## europium cobalt germanide EuCoGe3 (#107)
HSE results
D(E) averaged from about 0.2 eV below to about 0.2 eV above E_F: 0.304 states/eV per atom
spin polarisation near the Fermi level: 15.42 %
largest local magnetic moment (spin contribution): 6.880 Bohr magnetons

## silver tetraiodomercurate(II) (#82), neutral mercury-site vacancy (V_{Hg}), 35-atom host supercell
r²SCAN results
calculated widest band gap in the vicinity of the Fermi level: 1.571 eV
calculated ε(lowest unoccupied) − ε(highest occupied): 0.000 eV
observed: Ag2HgI4 (I-4): band gap 2.45 eV (nanostructure, diffuse reflectance)

## KCuS (Pnma)
r2SCAN+D3(BJ)-ATM results
formation energy per atom: -0.88 eV per atom

## MnBiS2Br (#12), neutral bismuth-on-sulfur antisite (Bi_{S}) (3-fold site), 30-atom host supercell
r²SCAN results
remark: not the ground state
net magnetic moment of the simulation cell (spin only): 29 Bohr magnetons
largest local magnetic moment (spin contribution): 4.526 Bohr magnetons

## intermetallic Rh5Pt (#189)
r²SCAN results
D(E) averaged from about 0.4 eV below to about 0.4 eV above E_F: 1.698 states/eV per atom

## copper cobalt nickel sulfide CuCoNiS4 (#74)
DFT-LDA results
D(E) averaged from about 0.4 eV below to about 0.4 eV above E_F: 0.497 states/eV per atom

## RuPdZnGa (F-43m), (110) surface, 6.4 Å film
r2SCAN+rVV10 results
specific surface energy: 2.04 J m-2

## intermetallic SrPd3Ag2 (#191)
r²SCAN results
D(E) averaged from about 0.4 eV below to about 0.4 eV above E_F: 0.355 states/eV per atom